Simulation summary

Heusler Co2MnSb (Fm-3m); r²SCAN; largest atomic magnetic moment: 3.60 Bohr magnetons; saturation magnetization: 1.31 T; absolute spin polarisation at the Fermi level: 100 %; energetic preference for ferromagnetism over the lowest-lying alternative ordering: 210 meV per magnetic atom
BaFe2GdO5 (P4/mmm); r²SCAN; largest atomic magnetic moment: 6.89 Bohr magnetons; saturation magnetization: 0.00 T; energetic preference for ferromagnetism over the lowest-lying alternative ordering: -126 meV per magnetic atom
LiMnO2 (I4_1/amd); r2SCAN+U; largest atomic magnetic moment: 3.45 Bohr magnetons; saturation magnetization: 0.00 T; absolute spin polarisation at the Fermi level: 0.0 %; energetic preference for ferromagnetism over the lowest-lying alternative ordering: -10 meV per magnetic atom [measured: LiMnO2 (Pmmn): ordered moment = 3.69 μB (for Mn, at 11 K, by neutron diffraction, on a powder)]
BrCSc2 (P6_3/mmc); r²SCAN; largest atomic magnetic moment: 0.09 Bohr magnetons; saturation magnetization: 0.07 T; absolute spin polarisation at the Fermi level: 34 %; energetic preference for ferromagnetism over the lowest-lying alternative ordering: 5.8 meV per magnetic atom
Ba2O4Tc (I4/mmm); r²SCAN; largest atomic magnetic moment: 1.54 Bohr magnetons; saturation magnetization: 0.00 T; energetic preference for ferromagnetism over the lowest-lying alternative ordering: -271 meV per magnetic atom
AlCrO3 (R-3); r2SCAN+U; largest atomic magnetic moment: 2.41 Bohr magnetons; saturation magnetization: 0.00 T; energetic preference for ferromagnetism over the lowest-lying alternative ordering: -76 meV per magnetic atom
CuNi3O4 (I4/mmm); r²SCAN; largest atomic magnetic moment: 1.57 Bohr magnetons; saturation magnetization: 0.00 T; absolute spin polarisation at the Fermi level: 0.0 %; energetic preference for ferromagnetism over the lowest-lying alternative ordering: -122.6 meV per magnetic atom